First-principles data

orthorhombic Sr3In8 (Immm)
functional: r2SCAN
volume: 31 Å³/atom

MgIn3Ga4 (C2/m)
functional: r2SCAN
volume: 22 Å³/atom

monoclinic La2PtSi2 (C2/m)
functional: r2SCAN
volume: 24 Å³/atom

rhombohedral Na3GaSn3S8 (R-3m)
functional: r2SCAN
volume: 22 Å³/atom

SrLaCuSi3 (Fmmm)
functional: r2SCAN
volume: 22 Å³/atom

triclinic Li5Mn3Fe2O10 (P-1)
functional: r2SCAN+U
volume: 9 Å³/atom

trigonal Ti2Ru3Ga (P-3m1)
functional: r2SCAN
volume: 14 Å³/atom

monoclinic Dy2Hf2Mo7O28 (C2/c)
functional: r2SCAN
volume: 17 Å³/atom
experiment: volume 16.45 Å³/atom (diffraction)

Y3Au5 (P-62m)
functional: r2SCAN
volume: 22 Å³/atom

CaCF (C2/m)
functional: r2SCAN
volume: 14 Å³/atom

orthorhombic Sc2GaS (Cmcm)
functional: r2SCAN
volume: 19 Å³/atom

orthorhombic Na2PdP (Cmcm)
functional: r2SCAN
volume: 20 Å³/atom

monoclinic LaPd3Sn2 (C2/m)
functional: r2SCAN
volume: 21 Å³/atom

YAu3Ga2 (C2/m)
functional: r2SCAN
volume: 19 Å³/atom

CaNiUS3 (Cmcm)
functional: r2SCAN
volume: 20 Å³/atom

monoclinic K2SiO2(NH2)2 (P21/c)
functional: r2SCAN
volume: 11 Å³/atom